1. VSi3C4 (space group P3m1), on the lattice of ZrSi3C4: PBE largest spin moment on one atom 0.799 μB
2. rock-salt InN (space group #225): PBEsol theoretical smallest direct gap 1.088 eV; vs experimental value: InN (P63mc): band gap 0.7 eV (300 K, direct)
3. cubic Sc3Zn intermetallic (space group #221): rev-vdW-DF2 density of states within about 0.2 eV of the Fermi level 1.408 states/eV per atom, mean Fermi velocity 1.753 10⁵ m/s
4. Mg5Cd3S8 (space group P222): PET-MAD-S 1.6 (machine-learned potential) energy of formation -1.36 eV/atom
5. FeNiO2 (space group Fd-3m): PET-OMat-S (machine-learned potential) (remark: not the ground state) transverse speed of sound in a polycrystal 2.414 km/s, elastic Debye temperature 377.5 K
6. tetragonal TiReFeNi intermetallic (space group #99): PBEsol net moment 0.31 μB/atom
7. orthorhombic FeCo3 intermetallic (space group #25), -3% biaxial strain in the (010) plane: EAM (force field) energy relative to the unstrained cell 23.91 meV/atom, mean in-plane stress, positive in tension -12.62 GPa
8. NaAgCl2 (space group P-3m1): r2SCAN energy relative to the P3m1 order -2.728 meV/atom
9. alpha-Fe2O3 (space group #167), +3% biaxial strain in the (0001) plane: r2SCAN strain normal to the (0001) plane -2.798 %
10. monoclinic ruthenium cobalt nickel silicide RuCoNi2Si8 (space group #10), at 2.5 GPa: r2SCAN density of states within about 0.4 eV of the Fermi level 0.251 states/eV per atom
11. trigonal InGa3Se3S (space group #156), +1.5% biaxial strain in the (0001) plane: PBE+D3(BJ) theoretical smallest direct gap 0.418 eV
12. InGaAs2 (space group P3m1), +1.6% biaxial strain in the (0001) plane, other dimensions held: r2SCAN lowest optical phonon at the zone centre (negative if imaginary) 39.33 cm⁻¹
13. SnGe7 (space group P-43m): GFN1-xTB (tight binding) density of states within about 0.2 eV of the Fermi level 0.043 states/eV per atom, shear modulus (Hill average) 30.44 GPa, Young's modulus (Hill average) 79.69 GPa, elastic constant C11 101.3 GPa, elastic constant C12 53.64 GPa, elastic constant C44 35.85 GPa
14. Hf2TaCN2 (space group Pm): SCAN density of states within about 0.4 eV of the Fermi level 0.264 states/eV per atom
15. α-LiBi: PBEsol density of states within about 0.2 eV of the Fermi level 0.322 states/eV per atom, mean Fermi velocity 13.14 10⁵ m/s, Drude plasma energy (mean over directions) 8.602 eV, Drude plasma energy (in the basal plane) 9.647 eV, Drude plasma energy (along c) 5.987 eV, resistivity times mean free path, ρλ (mean over directions) 9.744 10⁻¹⁶ Ω m²
16. Ge2V2Te5 (space group P-3m1), -1% biaxial strain in the (0001) plane: rVV10 lattice constant a 4.082 Å, lattice constant c 16.77 Å, density 6.074 g/cm³, mean distance to the nearest neighbour 2.860 Å, shortest distance from Ge to its first shell of neighbours 2.978 Å, longest distance from Ge to its first shell of neighbours 3.010 Å
17. tetragonal RbTaO3: PBE (remark: doubtful) hole mass (harmonic mean over directions) 1.545 m_e
18. trigonal Sn3Ge3Si2 (space group #156), at 1.5 GPa: GFN1-xTB (tight binding) volume 26.2 Å³/atom
19. trigonal copper aluminum gallium oxide Cu2AlGaO4 (space group #164): PBE0 theoretical band gap 3.47 eV; vs experimental value: CuAl0.5Ga0.5O2 (alloy, R-3m): band gap 2.84 eV (optical absorption)
20. rhombohedral hafnium zirconium nitride Hf3Zr2N5 (space group #166): PET-OMAD-S (machine-learned potential) shear modulus (Hill average) 147.6 GPa, Young's modulus (Hill average) 371.4 GPa, elastic constant C11 438.9 GPa, elastic constant C12 140.5 GPa, elastic constant C13 187.8 GPa, elastic constant C33 388.6 GPa
21. monoclinic tantalum molybdenum oxide TaMoO4 (space group #14): MACE-MPA-0 (machine-learned potential) shear modulus (Hill average) 104.2 GPa, Young's modulus (Hill average) 271.1 GPa, Poisson's ratio (Hill average) 0.301, longitudinal speed of sound in a polycrystal 6.652 km/s, transverse speed of sound in a polycrystal 3.548 km/s, elastic Debye temperature 524.3 K
22. monoclinic Ga2Se3, -1% biaxial strain in the (100) plane: HSE06@PBE theoretical smallest direct gap 1.803 eV; vs experimental value: unstrained Ga2Se3 (β, Cc): band gap 1.98 eV (300 K, electrical)
23. MgZnAl4O8 (space group F-43m), at 20 GPa: PBE theoretical band gap 5.04 eV
24. chromium selenide CrSe2, two-dimensional (2D) nanosheet, +1% uniaxial strain in its plane, at right angles to a shortest lattice vector: r2SCAN work function 6.08 eV